Crystal & Space group & System & Method & Result & measured \\
\hline
SnCuO$_{2}$ & - & two-dimensional (2D) nanosheet, uniaxial strain ε$_{xx}$ = -0.8%, x ∥ shortest lattice vector & PBE & calculated energy band gap 0.00 eV & - \\
orthorhombic InBr & Cmcm & -2% axial strain in the [100] direction & LDA & calculated energy band gap 0.54 eV & unstrained InBr (Cmcm): band gap 2.13 eV (single crystal, 2 K, wavelength-modulated absorption) \\
SnSi4C5 & R3m & at 12 GPa & GFN1-xTB (tight binding) & calculated energy band gap 1.93 eV & - \\
tetragonal Pb$_{2}$TiSnO$_{6}$ & I4mm & biaxial ε$_{∥}$ = +1.6%, (001) plane & MACE-MPA-0 (machine-learned potential) & total energy per atom referenced to zero strain 4.279 meV per atom; mean biaxial stress (tension positive) 3.220 GPa & - \\